Computed values

[MS2] SrFeCO2 (P4/mmm), opposite spins on successive (100) layers (remark: doubtful: it includes the strain energy of another functional's geometry): E − EFM (reference started ferromagnetic) = -69.94 meV per Fe atom
[PBE] In2ZrN2S2 (P-6m2): lowest optical phonon frequency at Γ (imaginary shown as negative) = -219.9 cm^-1
[LDA] 2H-GaP (remark: doubtful: it includes the strain energy of another functional's geometry): energy relative to zinc blende = 9.32 meV atom⁻¹
[PBEsol] ScNiP (F-43m): polycrystalline shear modulus in the Voigt-Reuss-Hill approximation = 77.53 GPa, aggregate Young's modulus Y (VRH) = 196.9 GPa, elastic stiffness coefficient c11 = 242.6 GPa, elastic stiffness coefficient c12 = 92.87 GPa, elastic stiffness coefficient c44 = 79.37 GPa
[SevenNet-0 (machine-learned potential)] Al8C3Ge3 (C2/m) (remark: doubtful: it relaxed to a cell whose proportions differ from the given one's by over 8%): polycrystalline shear modulus in the Voigt-Reuss-Hill approximation = 25.50 GPa, aggregate Young's modulus Y (VRH) = 68.88 GPa, polycrystalline Poisson's ratio ν (Hill average) = 0.351, aggregate compressional wave velocity VP = 5.637 km/s, aggregate shear-wave velocity VS = 2.704 km/s, Debye temperature derived from elastic moduli = 359.4 K
[PBE] HfO2 (Pca2_1), at p = 8 GPa: enthalpy difference with respect to the P42/nmc structure = -24.56 meV atom⁻¹
[PBE] GaAlP2 (R3m): V/N = 21 Å^3/atom
[EAM (force field)] TiTa (Cmmm), biaxial ε∥ = +2%, (001) plane: strain energy = 10.86 meV atom⁻¹, average of the two in-plane principal stresses (tension taken as positive) = 4.673 GPa
[r2SCAN] YScN2 (P-3m1) (remark: without LO-TO splitting): top zone-centre optical mode = 617 cm^-1
[PBE] CrB-type SrSi (Cmcm): V/N = 28 Å^3/atom; vs experiment: volume 27.64 Å³/atom (diffraction)
[PBE+D3(BJ)] SrSe2 (I4/mmm), on the lattice of CaSe2 (remark: without LO-TO splitting): top zone-centre optical mode = 228 cm^-1
[PBE] GaAlO3 (Cm): V/N = 10 Å^3/atom